First-principles data

With HSE06+D3, we obtain for CuNd2BaO5 [#127] an electronic permittivity of 4.47. With HSE, we obtain for T′-neodymium copper oxide (at the r2SCAN+rVV10 geometry) (remark: on the structure from r²SCAN+rVV10) an electronic permittivity of 4.72. Measurements on ZnSiAs2 (I-42d) find an electronic permittivity of 10.475 (along c). With PBE+D3, we obtain for chalcopyrite zinc silicon diarsenide an electronic permittivity of 12.7. Experimentally, CdSe (P63mc) has an electronic permittivity of 6.4. Calculations on wurtzite CdSe [P63mc] (on the r2SCAN+D4 structure) with r²SCAN yield an electronic permittivity of 6.37. Calculations on CuBaB2O5 [#5] (geometry optimized at the r²SCAN+U level) with HSE (remark: on the structure from r²SCAN+U) yield an electronic permittivity of 2.93. With HSEsol, we obtain for Mo10Ag6O33 [#2] (remark: it relaxed far from the starting structure) an electronic permittivity of 4.25. Measurements on BiSbTeSe2 (alloy, R-3m) find an electronic permittivity of 35 (in the basal plane, infrared reflectance and interference fringes). Calculations on BiSbTeSe2 [#160] with RPBE (remark: it relaxed far from the starting structure) yield an electronic permittivity of 13.7. Experimentally, CdCr2S4 (Fd-3m) has an electronic permittivity of 6.9 (295 K, far-infrared spectra). With HSE06+D3, we obtain for spinel cadmium thiochromite (remark: D3 may have made this false) an electronic permittivity of 7.35. With revPBE+D3, we obtain for orthorhombic caesium lead bromide an electronic permittivity of 4.24. Calculations on scheelite lithium gadolinium tetrafluoride with revPBE yield an electronic permittivity of 2.37. In the lab, CdSiAs2 (I-42d) shows an electronic permittivity of 11.6 (in the basal plane). Calculations on chalcopyrite cadmium silicon diarsenide (at the r²SCAN equilibrium geometry) with r²SCAN with independent particles and HSE06's gap yield an electronic permittivity of 10.7. Experiment gives MgF2 (P42/mnm) an electronic permittivity of 1.9 (rutile). With HSEsol, we obtain for rutile magnesium difluoride an electronic permittivity of 1.94. In the lab, CdP2 (tetragonal) shows an electronic permittivity of 7.7 (single crystal, along c, 300 K, infrared reflectivity oscillator fit). With RPBE, we obtain for β-cadmium diphosphide an electronic permittivity of 9.62. In experiments on ZnS (phase not stated), the electronic permittivity is 5.1 (square of refractive index). With PBE0, we obtain for wurtzite zinc monosulfide [#186] an electronic permittivity of 5.07. With HSE06+D3, we obtain for corundum-type Ta2Mg4O9 [#165] an electronic permittivity of 3.48. As measured, KCl (Fm-3m) has an electronic permittivity of 2.19 (NaCl type, optical frequency). Calculations on rock-salt KCl [Fm-3m] with PBE0 yield an electronic permittivity of 2.19. When KTaO3 (Pm-3m) is measured, the electronic permittivity is 4.592. With revPBE, we obtain for perovskite potassium metatantalate an electronic permittivity of 5.41. With HSEsol, we obtain for zinc tantalate [#136] an electronic permittivity of 4.72. With r²SCAN, we obtain for hexagonal perovskite Ta4Ba5O15 (at the r2SCAN+rVV10 geometry) an electronic permittivity of 4.42. With GGA-PBE, we obtain for tetragonal barium molybdate(VI) an electronic permittivity of 3.49. In the lab, HgSb4S8 (C2/c) shows an electronic permittivity of 7 (livingstonite, 295 K). Calculations on livingstonite (HgSb4S8) with PBE0 yield an electronic permittivity of 6.92. With DFT-LDA, we obtain for barite-type strontium sulphate an electronic permittivity of 2.93. With revPBE, we obtain for orthorhombic barium disilicate an electronic permittivity of 2.68. With r²SCAN0, we obtain for BaY2ZnO5 [Pnma] an electronic permittivity of 3.80. In the lab, KZnF3 (Pm-3m) shows an electronic permittivity of 2.17 (single crystal, infrared reflectivity at room temperature). With PBE0, we obtain for perovskite potassium zinc trifluoride [#221] an electronic permittivity of 2.17. Calculations on erbium ferrite [#62] (at the r²SCAN equilibrium geometry) with HSE (remark: on the structure from r²SCAN) yield an electronic permittivity of 4.95. Calculations on double perovskite barium magnesium tungstate with revPBE yield an electronic permittivity of 4.46. Measurements on In2O3 (Ia-3) find an electronic permittivity of 4.5. Calculations on bixbyite In2O3 [Ia-3] with BLYP yield an electronic permittivity of 5.16. In experiments on Y2SiO5 (C2/c), the electronic permittivity is 3.11 (least principal value, infrared generalized ellipsometry). Calculations on X2-Y2SiO5 [C2/c] with HSE06+D3 yield an electronic permittivity of 3.18. Experimentally, Ga2O3 (C2/m) has an electronic permittivity of 3.57 (β). With GGA-PBEsol, we obtain for β-gallium sesquioxide an electronic permittivity of 4.18. In experiments on ZrO2 (P42/nmc), the electronic permittivity is 4.9 (tetragonal, average over directions). With HSE, we obtain for zirconium(IV) oxide [#137] (at the r²SCAN equilibrium geometry) (remark: on the structure from r²SCAN) an electronic permittivity of 4.74. Calculations on cubic double perovskite TaYbBa2O6 with B3LYP yield an electronic permittivity of 4.08.